rhombohedral RbSnP (R3m) by DD-RSH-CAM -> theoretical direct band gap 1.255 eV
MnNi2 (C2/m) by r2SCAN (remark: not the ground state) -> lowest Γ-point phonon frequency excluding acoustic modes (imaginary reported as negative) 161.0 1/cm
tetragonal Pb$_3$GeSe$_4$ (P4/mmm) by HSE06 -> m$_e$* 0.15 m₀
tetragonal KCoO$_2$ (P4/nmm), (001) in-plane biaxial strain of +1% by B3LYP (remark: not the ground state) -> lowest Γ-point phonon frequency excluding acoustic modes (imaginary reported as negative) 103.1 1/cm
tetragonal Ba$_4$SbTe$_2$Br (I4/mmm) by vdW-DF-cx (remark: without LO-TO splitting) -> highest phonon wavenumber at q = 0 (without LO–TO splitting) 120 1/cm
tetragonal digallium pentatelluride (I4/m) by GLLB-SC -> theoretical band gap 1.7 eV [experiment: Ga2Te5 (I4/m): smallest direct gap 1.36 eV (film, optical absorption corrected for scattering)]
rhombohedral Sr$_2$SbCl (R-3m), with the lattice vectors of Sr$_2$AsCl by PBEsol (remark: without LO-TO splitting) -> highest phonon wavenumber at q = 0 (without LO–TO splitting) 154 1/cm
tetragonal Hf$_2$Ir (I4/mmm) by r²SCAN+D3(BJ)+SOC -> theoretical band gap 0.0 eV
HgSc2SeTe3 (P1) by PET-OMat-S (machine-learned potential) -> atomic volume 36 Å3/atom
orthorhombic Ga$_4$PAs$_2$Sb (Pmm2) by r2SCAN -> theoretical direct band gap 0.662 eV
tetragonal FePtNi (I4mm), (110) in-plane biaxial strain of +2.4% by MS1 -> atomic volume 13 Å3/atom
Ca2ScNbO6 (Fm-3m) by DD-r²SCANH -> theoretical direct band gap 5.013 eV
Cu2SnTe3 (Imm2), at 4.5 GPa by r2SCAN -> maximum first-shell bond length around tellurium 2.806 Å, volume change -7.073 %
orthorhombic tritantalum pentanitride, +2.25% biaxial strain parallel to (010), zero out-of-plane strain by r2SCAN -> mean nearest-neighbour distance 2.019 Å, minimum first-shell coordination distance d$_{min}$ of N 1.958 Å, maximum first-shell bond length around nitrogen 2.282 Å
trigonal HfSnSe$_2$Te$_2$ (P-3m1), -3.6% [0001] uniaxial strain, lateral dimensions fixed by rev-vdW-DF2 -> near-Fermi-level density of states (DOS, window half-width ≈ 0.2 eV) 0.188 states/eV per atom, strain energy 4.731 meV per atom, applied uniaxial stress (σ > 0 for tension) -1.493 GPa
tetragonal Pt$_2$Pd$_3$ (I4/mmm) by HSE06 -> near-Fermi-level density of states (DOS, window half-width ≈ 0.2 eV) 1.330 states/eV per atom
Mn4SSeTe2 (R3m) by LDA (remark: doubtful: it includes the strain energy of another functional's geometry) -> formation energy 0.2 eV/atom
monoclinic Na$_3$EuBi$_2$S$_6$ (C2/m) by PBEsol -> near-Fermi-level density of states (DOS, window half-width ≈ 0.4 eV) 0.773 states/eV per atom, spin polarization ratio near the Fermi energy 76.75 %, largest atomic spin magnetic moment 6.384 μB
Ra2ZnTeO6 (Fm-3m) by PBEsol -> isotropic Poisson ratio (VRH) 0.340
Ba3CaTa2O9 (P-3m1), +1.5% shear strain between [1-100] and [11-20] by DSH -> theoretical band gap 6.1 eV
CdSnSiO5 (C2/c) by MACE-MPA-0 (machine-learned potential) -> formation energy -2.1 eV/atom
Ga7P3As4 (R3m) by PBEsol -> polycrystalline shear wave velocity 3.117 km/s, θ$_D$ from the mean sound velocity 369.9 K
cubic LaAgZn$_2$ (F-43m) by PBEsol -> atomic volume 20 Å3/atom
orthorhombic ZrTiIr (Imma) by PBEsol -> theoretical band gap 0.0 eV
tetragonal Cs$_2$SrH$_4$ (I4/mmm) by PBEsol -> second-order elastic constant C$_{13}$ 6.50 GPa, second-order elastic constant C$_{33}$ 31.23 GPa, second-order elastic constant C$_{44}$ 7.46 GPa, isotropic Poisson ratio (VRH) 0.232, polycrystalline longitudinal sound velocity 2.941 km/s, polycrystalline shear wave velocity 1.738 km/s
YNiGa (P-6m2) by MACE-MPA-0 (machine-learned potential) -> polycrystalline shear modulus in the Voigt-Reuss-Hill approximation 30.10 GPa, VRH-averaged elastic modulus E 81.22 GPa, second-order elastic constant C$_{11}$ 133.2 GPa, second-order elastic constant C$_{12}$ 91.21 GPa, second-order elastic constant C$_{13}$ 60.78 GPa, second-order elastic constant C$_{33}$ 123.3 GPa
monoclinic POF (P2$_1$) by r²SCAN+D3(BJ) (remark: without LO-TO splitting) -> highest phonon wavenumber at q = 0 (without LO–TO splitting) 936 1/cm
monoclinic BiPS$_2$I$_2$ (Pm) by r2SCAN (remark: doubtful: it includes the strain energy of another functional's geometry) -> formation energy -0.3 eV/atom
Ti4ZnCoN2 (Amm2), -1.2% biaxial strain in the (010) plane by PET-OMat-S (machine-learned potential) -> lowest Γ-point phonon frequency excluding acoustic modes (imaginary reported as negative) 29.03 1/cm
rhombohedral CdHgZn$_3$S$_5$ (R3m) by PBEsol -> m$_e$* 0.12 m₀
tetragonal Mo$_2$IrNi (P4/mmm) by r²SCAN+rVV10 -> near-Fermi-level density of states (DOS, window half-width ≈ 0.2 eV) 0.659 states/eV per atom, Fermi velocity averaged over the Fermi surface 4.330 10⁵ m/s, isotropically averaged Drude plasma energy 6.156 eV, ab-plane unscreened plasma frequency 6.590 eV, intraband plasma energy for polarisation parallel to the c axis 5.182 eV, directionally averaged resistivity–mean free path product 8.942 10⁻¹⁶ Ω m²
CdI2-type stannic selenide, +2.25% [1-100] uniaxial strain, lateral dimensions fixed by GW (G₀W₀@HSE06) -> theoretical direct band gap 1.898 eV [experiment: unstrained SnSe2 (CdI2 type (C6), P-3m1): smallest direct gap 1.62 eV (direct transition, optical absorption)]